Computed values

PbSe [Cmcm] | r2SCAN+rVV10 | mean atomic volume: 29 Å3/atom [observed: PbSe (Fm-3m): volume 28.45 Å³/atom (120 K, diffraction)]